## orthorhombic Zr<sub>2</sub>TiGeO<sub>8</sub> in Pmmm, #47, F substituting for O (next to 2 Ge and 1 Zr), 1 in 24
DFT-LDA results
remark: doubtful
net spin moment of the cell: 0.000 μB
largest spin moment on one atom: 0.000 μB

## matlockite-type BiOI
HSE06@PBE results
calculated smallest direct gap: 2.612 eV
experimental value: smallest direct gap 1.94 eV (298 K, optical absorption)

## tetragonal CdZn<sub>2</sub>Te<sub>3</sub> (cadmium zinc telluride) in I-4m2, #119, (100) facet, 8.8 Å film
GGA-PBEsol results
mean distance to the nearest neighbour: 2.624 Å
distance between the film's outermost nuclei: 7.108 Å
shortest distance between two atoms: 2.578 Å

## orthorhombic Cd<sub>2</sub>ZnS<sub>2</sub>Se (010) in Imm2, #44, 8.3 Å film
HSE06@PBE results
electron affinity: 4.07 eV

## orthorhombic Ru-Cu-Al compound RuCuAl in Fmmm, #69
AM05 results
density of states within about 0.4 eV of the Fermi level: 0.562 states/eV per atom

## tetragonal Zr<sub>3</sub>GeO<sub>8</sub> in I-42m, #121, Y substituting for Zr (8-fold site), 1 in 6
GGA-PBEsol results
largest spin moment on one atom: 0.066 μB

## LiPO2H2 in C2/m, sheet, 1 layer
PBE+D3(BJ) results
energy of formation: -1.36 eV/atom

## vacancy-ordered double perovskite Rb<sub>2</sub>PtI<sub>6</sub>
r²SCAN results
lattice constant a: 11.38 Å
density: 5.088 g/cm³
mean distance to the nearest neighbour: 2.990 Å
mean distance from Rb to its 12 nearest neighbours: 4.025 Å
experimental value: a = 11.217 Å (diffraction)

## ZrTaIr2Si2 in Pmn21, (100) surface, 3.9 Å film
GGA-PBEsol results
density of states within about 0.2 eV of the Fermi level: 0.684 states/eV per atom

## TiTaSi4 in F222, (110) surface, 8.3 Å film
PET-OMat-S (machine-learned potential) results
surface energy: 2.33 J/m2

## monoclinic Mo<sub>4</sub>Se<sub>5</sub>S<sub>3</sub> in Cm, #8, 2D form, 2 layers
r²SCAN+D3(BJ) results
mean distance to the nearest neighbour: 2.452 Å
height between the outermost atoms: 9.854 Å
mean spacing of the layers: 6.444 Å

## Cu (111), 22.7 Å film
PBEsol+D3(BJ) results
work function: 4.93 eV
experimental value: work function 4.94 eV (fcc, (111) face, photoemission spectral width with He I)

## monoclinic BeCd<sub>4</sub>Se<sub>2</sub>Te<sub>3</sub> (010) in Cm, #8, 4.3 Å film
MACE-MPA-0 (machine-learned potential) results
surface energy: 0.16 J/m2

## rock-salt HfC (110) in Fm-3m, #225, 4.9 Å film
r²SCAN results
calculated band gap: 0.00 eV

## Hf2SnS3Se3 in Cm
PBE+D3(BJ) results
remark: doubtful: the gap is so narrow that the bands may be inverted
hole mass (harmonic mean over directions): 0.386 m_e

## AlB2-type ThAl<sub>2</sub> (11-20), 11.0 Å film
BLYP results
remark: doubtful: it includes the strain energy of another functional's geometry
surface energy: 1.02 J/m2

## orthorhombic BeZn<sub>2</sub>S<sub>2</sub>Te (010) in Imm2, #44, 3.9 Å film
HSE06@PBE results
electron affinity: 2.44 eV

## hexagonal Al<sub>2</sub>H<sub>3</sub>P<sub>3</sub>O<sub>9</sub> in P6<sub>3</sub>/m, #176
GGA-PBE results
lattice constant a: 8.042 Å
lattice constant c: 7.192 Å
experimental value: a = 7.858, c = 7.086 Å (293 K, diffraction)

## SnGeS2Se2 in Pm, sheet, 1 layer
DFT-LDA results
remark: doubtful
ionization energy: 6.29 eV

## FePd in P-6m2, (11-20) surface, 4.1 Å film
GGA-PBE results
surface energy: 1.63 J/m2

## NaCl-type SnSe (001), 6.0 Å film
r²SCAN results
calculated smallest direct gap: 1.197 eV
experimental value: bulk SnSe (orthorhombic (GeS-type, Pnma)): smallest direct gap 1.07 eV (single crystal, 20 K, photoreflectance)

## TaMoSe4 in P-3m1, P substituting for Se (site 2 of 4), 1 in 24
r²SCAN+D3(BJ) results
density of states within about 0.4 eV of the Fermi level: 0.333 states/eV per atom

## CoNiSnSi in P4mm, (110) surface, 9.1 Å film
GGA-PBE results
density of states within about 0.2 eV of the Fermi level: 0.778 states/eV per atom

## Pb2SeTe in P4mm, (110) surface, 6.3 Å film
HSE06@PBE results
calculated band gap: 1.47 eV
experimental value: bulk PbSe0.5Te0.5 (alloy, Fm-3m): band gap 0.3 eV (300 K, optical gap)

## rhombohedral SrMgSe<sub>2</sub> (strontium magnesium selenide) in R-3m, #166, Ag substituting for Sr, under -1.5% of biaxial strain in the (0001) plane ({111} on the underlying cubic axes), 1 in 7
PET-OMat-S+D3(BJ) (machine-learned potential) results
substitution energy: 4.25 eV

## triclinic Y<sub>2</sub>Sc<sub>4</sub>AlGaN<sub>8</sub> in P1, #1
SCAN results
hole mass (harmonic mean over directions): 0.530 m_e

## cubic Na-Pt-In-Pb compound NaPtInPb in F-43m, #216
DFT-LDA results
density of states within about 0.2 eV of the Fermi level: 0.346 states/eV per atom
mean Fermi velocity: 8.651 10⁵ m/s

## orthorhombic Bi2Se3 in Pnma, sheet, 2 layers
HSE06@PBE results
calculated smallest direct gap: 1.607 eV
experimental value: Bi2Se3 (tetradymite-type layered, R-3m): optical gap 0.52 eV (few layers, film, 6 layers, optical absorption)

## monoclinic Al<sub>7</sub>InN<sub>4</sub>P<sub>4</sub> in Cm, #8
PET-OMat-S (machine-learned potential) results
energy of formation: -0.72 eV/atom

## willemite-II Si3N4 in I-43d, O substituting for N, 3.12% O
mBJ results
calculated widest gap near the Fermi level: 5.200 eV
calculated gap between filled and empty levels: 0.000 eV
experimental value: undoped Si3N4 (amorphous): band gap 5.0 eV (approximate value)

## tetragonal W<sub>5</sub>Ge<sub>2</sub>Si<sub>8</sub> in I4mm, #107, Nb substituting for W (site 5 of 5), 10% Nb
GGA-PBEsol results
density of states within about 0.4 eV of the Fermi level: 0.192 states/eV per atom

## CdHgS2 in Pmn21, (100) surface, 4.2 Å film
RPBE results
remark: doubtful: it includes the strain energy of another functional's geometry
surface energy: 0.08 J/m2